Compound & Space group & System & Method & Remark & Result & measured \\
\hline
Ru8GeSi7 & R3 & - & SevenNet-l3i5 (machine-learned potential) & without LO-TO splitting & highest Γ-point phonon frequency 441 cm-1 & - \\
TiTaC2 & P4/mmm & - & PBE & - & density of electronic states g(E) within roughly 0.2 eV on either side of the Fermi level 0.292 states/eV per atom; mean Fermi velocity ⟨v$_{F}$⟩ 6.890 10⁵ m/s & - \\
monoclinic Pb$_{3}$SnTi$_{2}$O$_{9}$ & Cm & -0.5% [010] uniaxial strain & LDA+U & doubtful: the cell may not be fully relaxed & orientationally averaged effective hole mass (harmonic average) 0.571 m₀ & - \\
orthorhombic Sr$_{2}$CaF$_{6}$ & Immm & (001) plane strained biaxially by +3.6% & PBEsol & - & energy difference ΔE with respect to the unstrained lattice 14.77 meV per atom; mean in-plane stress (negative in compression) 4.182 GPa & - \\
tetragonal SrFeCO$_{2}$ & P4/mmm & collinear AFM, moments changing sign from one (110) plane to the next & PBE & - & density of electronic states g(E) within roughly 0.4 eV on either side of the Fermi level 0.520 states/eV per atom; maximum spin magnetic moment on a single atom 1.575 Bohr magnetons; energy relative to the ferromagnetically initialized state 147.4 meV per Fe atom & - \\
orthorhombic In$_{2}$AlP$_{2}$Sb & Imm2 & (001) plane strained biaxially by -3% & LDA & - & computed E$_{g}$ (direct) 0.180 eV & - \\
Al2PAs & R3m & - & PBE+D3 & - & computed E$_{g}$ (direct) 2.244 eV & - \\
trigonal CoAg$_{2}$Al$_{3}$ & P3m1 & -2% [1-100] uniaxial strain & PBE & - & mean transverse normal strain 0.774 % & - \\
Mn3Pt5SnSb & R-3m & - & PBE & - & heat of formation -0.27 eV/atom & - \\
triclinic SrH$_{4}$As$_{2}$O$_{8}$ & P-1 & - & SevenNet-0 (machine-learned potential) & - & heat of formation -1.50 eV/atom & - \\
rock salt LiCl & - & -1% [111] uniaxial strain & BLYP & - & minimum optical phonon frequency ω$_{min}$ at the Γ point (imaginary modes negative) 122.5 cm-1 & - \\
monoclinic ordered Ga$_{0.5}$Al$_{1.5}$O$_{3}$ & Cm & - & MACE-MPA-0 (machine-learned potential) & - & V/N 9.9 Å³/atom & - \\
La2NiAlO6 & P4/mmm & - & vdW-DF-C09 & - & computed energy gap 0.00 eV & - \\
TiOs & Pm-3m & on the lattice of HfOs & r2SCAN & without LO-TO splitting & highest Γ-point phonon frequency 144 cm-1 & - \\
trigonal AlSbO$_{4}$ & P3$_{1}$21 & external pressure of 1.5 GPa & PBE & - & V/N 15.4 Å³/atom & - \\
ScInGa2O6 & R3 & +0.75% biaxial strain in the (0001) plane & PBE0 & - & computed E$_{g}$ (direct) 5.232 eV & - \\
rock salt BaS & - & ε = +2% along [110], all other strain components zero & PET-OMAD-S (machine-learned potential) & - & minimum optical phonon frequency ω$_{min}$ at the Γ point (imaginary modes negative) 130.3 cm-1 & - \\
trigonal PbSi$_{7}$C$_{8}$ & P3m1 & - & MACE-MPA-0 (machine-learned potential) & - & VRH shear modulus G 131.3 GPa; VRH Young's modulus 326.7 GPa; elastic stiffness coefficient c$_{11}$ 393.4 GPa; elastic stiffness coefficient c$_{12}$ 120.1 GPa; elastic stiffness coefficient c$_{13}$ 101.7 GPa; elastic stiffness coefficient c$_{33}$ 485.3 GPa & - \\
epsilon-FeSi & P2$_{1}$3 & - & MACE-MPA-0 (machine-learned potential) & - & VRH shear modulus G 127.0 GPa; VRH Young's modulus 310.2 GPa; elastic stiffness coefficient c$_{11}$ 360.4 GPa; elastic stiffness coefficient c$_{12}$ 98.18 GPa; elastic stiffness coefficient c$_{44}$ 124.3 GPa; ν (Hill average) 0.221 & shear modulus 116.5 GPa (ultrasonic interferometry with synchrotron X-rays), Young's modulus 310 GPa, C11 346.3 GPa (single crystal, 6.5 K, ultrasonic pulse-echo), C12 112.9 GPa (single crystal, 292.8 K, ultrasonic pulse-echo), C44 125.2 GPa (single crystal, 300 K) \\
orthorhombic Ga$_{2}$AlAs$_{2}$Sb & Imm2 & - & HSE06@PBE & - & computed E$_{g}$ (direct) 1.102 eV & - \\
monoclinic HfFe$_{5}$Sn$_{2}$Ge$_{2}$ & Cm & (100) plane strained biaxially by +1% & PBE & - & total magnetic moment per atom 0.85 μB/atom & - \\
tetragonal ordered In$_{0.25}$Al$_{0.75}$Sb & P-4m2 & at the lattice parameters of GaAl$_{3}$Sb$_{4}$ & GLLB-SC & - & computed E$_{g}$ (direct) 1.748 eV & - \\
chalcopyrite AgGaS2 & I-42d & +3% biaxial strain in the (001) plane, other dimensions held & PBE+D3 & - & computed energy gap 0.90 eV & unstrained AgGaS2 (I-42d): band gap 2.62 eV (298 K) \\
InBiNb2S4Se4 & - & sheet & HSE06 & doubtful & valence band maximum below the vacuum level 6.16 eV & - \\
hexagonal NbFe$_{6}$Ge$_{6}$ & P6/mmm & collinear AFM, moments changing sign from one (0001) plane to the next & revPBE & - & density of electronic states g(E) within roughly 0.4 eV on either side of the Fermi level 0.688 states/eV per atom; maximum spin magnetic moment on a single atom 2.147 Bohr magnetons; energy relative to the ferromagnetically initialized state -43.40 meV per Fe atom & NbFe6Ge6 (P6/mmm): ordered moment 2.05 μB (for Fe, 2 K, powder neutron diffraction) \\
Cs3MnF6 & P-1 & - & PBE+U & - & V/N 22.0 Å³/atom & - \\
ZrSe$_{2}$ & - & freestanding sheet & HSEsol & - & valence band maximum below the vacuum level 6.23 eV & - \\
orthorhombic Ca$_{3}$PSb & Pmm2 & - & r²SCAN+D3(BJ) & - & computed E$_{g}$ (direct) 0.784 eV & - \\
CaFe4Sb12 & Im-3 & on the lattice of SrFe4Sb12 & PBE & - & total magnetic moment per atom 0.12 μB/atom & - \\
MgCdSn2O6 & R3 & - & SevenNet-l3i5 (machine-learned potential) & without LO-TO splitting & highest Γ-point phonon frequency 596 cm-1 & - \\
tetragonal La$_{2}$CoIn$_{5}$Ga$_{5}$ & I-4m2 & - & r2SCAN & - & computed energy gap 0.00 eV & - \\
hexagonal Pt$_{6}$HfSi$_{2}$ & P-6 & external pressure of 9 GPa & revPBE & - & density of electronic states g(E) within roughly 0.2 eV on either side of the Fermi level 0.186 states/eV per atom & - \\